Computed values

| formula | space group | case | theory | remark | result | measured |
|---|---|---|---|---|---|---|
| NaTa3N5 | Cmcm | (043) surface | DFT-r2SCAN | - | specific surface energy 1.17 J/m2 | - |
| BaGaF5 (barium gallium fluoride) | P212121 | - | DFT-HSE06 | - | computed Eg^dir 8.54 eV; computed fundamental gap including spin–orbit effects 8.52 eV | - |
| Ca2CdAs2 (calcium cadmium arsenide) | Cm | (40-1) face | r²SCAN+rVV10 | may be polar | specific surface energy 0.90 J/m2 | - |
| KInSe2 (potassium indium selenide) | Fdd2 | - | DFT-HSE06 | - | computed VBM–CBM gap 2.41 eV | KInSe2 (C2/c): optical gap = 2.71 eV (at an unstated temperature, from a Tauc plot of absorption, on a film) |
| Zr2AuBe2 | P4/mbm | - | DFT-r2SCAN | - | E_f -0.44 eV per atom | - |
| Na3BP2 | P21/c | - | diffusion Monte Carlo on cohesion (with LDA's fixed nodes) | - | cohesive energy E_coh from diffusion quantum Monte Carlo 3.12 eV per atom | - |
| BaB2S4 | Cc | - | r²SCAN+rVV10 | - | volumetric mass density 3.25 g/cm^3; energy relative to the most stable decomposition products -21 meV per atom; cohesive energy of the solid 5.04 eV per atom | - |
| CdAlAsS | R3m | - | r²SCAN+rVV10 | - | E_f -0.73 eV per atom | - |
| TiB | Pnma | (210) surface | DFT-r2SCAN | - | specific surface energy 2.88 J/m2 | - |
| BiTh2N2 (bismuth thorium nitride) | I4/mmm | - | the RPA on the volume (on r²SCAN's orbitals) | - | volume in the random-phase approximation 23.05 Å³ per atom | volume = 22.62 Å³/atom (diffraction) |
| palladinite (PdO) | - | (201) face | DFT-r2SCAN | - | work function φ 5.19 eV | - |
| ε-NbN | P63/mmc | - | PBEsol+DMFT at 600 K | - | magnetic-ion contribution to the states at the poorer edge of the DMFT gap (0 if there is no gap or a wide band sets it) 0.00 % | - |